Calculated properties

At the r2SCAN+rVV10 level, strontium lead sulfide (SrPb3S4) [No. 166] ([1-100] axis strained uniaxially by -1%) shows a mean atomic volume of 26.5 Å³/atom.
Measurements on SrO (Fm-3m) find a volume of 17.19 Å³/atom (298 K, diffraction). According to MACE-MPA-0 (machine-learned potential), zinc-blende SrO [No. 216] has a mean atomic volume of 22.7 Å³/atom.
At the r2SCAN+D3(BJ) level, Na2Be2SbAs [P-3m1] (2 + 2 superlattice) shows a mean atomic volume of 20.3 Å³/atom.
At the optPBE-vdW level, InGaNAs [No. 31] shows a mean atomic volume of 19.7 Å³/atom.
In the lab, unstrained AgAlS2 (P3m1) shows a volume of 18.14 Å³/atom (diffraction). According to SCAN+rVV10, AgAlS2 [P3m1] (-1% biaxial strain in the (10-10) plane) has a mean atomic volume of 17.8 Å³/atom.
According to PBEsol, sodium thallium indium bromide (Na2TlInBr4) [No. 10] has a mean atomic volume of 30.4 Å³/atom.
In the lab, unstrained ZrN (Fm-3m) shows a volume of 11.99 Å³/atom (diffraction). According to PBEsol, rock-salt ZrN [No. 225] (-1.6% (110) biaxial strain) has a mean atomic volume of 11.6 Å³/atom.
As measured, Cu3PS4 (Pmn21) has a volume of 17.52 Å³/atom (diffraction). According to PET-OMAD-S (machine-learned potential), enargite-type Cu3PS4 has a mean atomic volume of 16.7 Å³/atom.